First-principles data

* orthorhombic SnRh3Mg2 in Cmmm: DFT-r2SCAN real part of the dielectric function at 633 nm -2.1, imaginary part of the dielectric constant at a wavelength of 633 nm 19
* Ba2In3Sn2 in C2/m: DFT-r2SCAN 5d-projected local density of states at the Fermi level per eV per barium atom 0.36, 5s-projected local density of states at the Fermi level per eV per indium atom 0.047, 5p-projected local density of states at the Fermi level per eV per indium atom 0.27, 5s-projected local density of states at the Fermi level per eV per tin atom 0.033, 5p-projected local density of states at the Fermi level per eV per tin atom 0.31
* monoclinic Ga2TeSe2 in Cc: r2SCAN+rVV10 shear modulus 22.6 GPa, modulus of elasticity 55.6 GPa, Poisson ratio (ν) 0.23, ρ 5.23 g/cc, bulk modulus 33.0 GPa, universal anisotropy index A^U 0.67
* orthorhombic Ir3Rh3Fe2 in Pmmm: r2SCAN with spin–orbit coupling magnetocrystalline anisotropy energy per unit volume 2.70 MJ/m³, E_MAE 0.92 meV per magnetic atom
* Li2SnGeCl6 in R3: r2SCAN+rVV10 shifted to the HSE06 gap refractive index n (λ → ∞) 1.92, electronic part of the relative permittivity (ε_el) 3.67, refractive index at a wavelength of 589 nm 1.97, long-wavelength refractive-index anisotropy 0.020, refractive-index anisotropy at 589 nm 0.026, ν_d 23
* tetragonal Zn4MoHf5 in P4/mmm: DFT-r2SCAN colour parameter L* 77, CIE a* 0.00, CIELAB b* 3, CIELAB chroma C* 3
* CuAg2Al6 in Immm: DFT-r2SCAN colour parameter L* 71, CIE a* -1, CIELAB b* -23, CIELAB chroma C* 23
* monoclinic MoCeO4Cl in Pc: r2SCAN+U mean atomic volume 15.8 Å3/atom; vs experiment: volume 15.71 Å³/atom (297 K, diffraction)
* tetragonal Ga2Mg9Sr in I4_1/amd: DFT-r2SCAN spectral reflectance R(λ) at 450 nm 79 %, spectral reflectance R(λ) at 550 nm 76 %, spectral reflectance R(λ) at 633 nm 77 %, spectral reflectance R(λ) at 650 nm 77 %
* HoMn12 in I-4m2: DFT-r2SCAN maximum ρλ over the transport axes 137 ×10⁻¹⁶ Ω m²
* tetragonal MgK2Cl4 in I4/mmm: r2SCAN+rVV10 shifted to the HSE06 gap threshold energy for direct absorption of 1 per micrometer 6.65 eV, calculated absorption onset relative to the band gap 0.27 eV, threshold energy for direct absorption of 10 per micrometer 7.32 eV, direct absorption coefficient at 589 nm 0.00 per μm, maximum theoretical PV efficiency for a 0.5-micrometer-thick absorber (direct absorption only) 0.0 %
* monoclinic Dy2TbNa3O6 in C2/m: DFT-r2SCAN (remark: 4f levels left out) calculated minimum direct energy gap 4.95 eV
* monoclinic Cr3Ni3Li4Te2O16 in Cm: r2SCAN+U ΔH_f -1.80 eV/atom
* orthorhombic Ag2CuZr in Pmm2: DFT-r2SCAN spectral reflectance R(λ) at 450 nm 49 %, spectral reflectance R(λ) at 550 nm 66 %, spectral reflectance R(λ) at 633 nm 70 %, spectral reflectance R(λ) at 650 nm 70 %
* triclinic C17H16BrClN2Pt in P-1: r2SCAN+rVV10 main component V_zz of the EFG tensor at Br 73.3 ×10²¹ V/m², EFG asymmetry (Br) 0.11, magnitude of the Br quadrupole coupling constant 547 MHz, highest NQR transition frequency for Br 274 MHz, main component V_zz of the EFG tensor at Cl 15.6 ×10²¹ V/m², EFG asymmetry (Cl) 0.15
* cubic CdAu2Ce in Fm-3m: DFT-r2SCAN minimum Au–Cd interatomic distance 3.08 angstrom, minimum Ce–Au interatomic distance 3.08 angstrom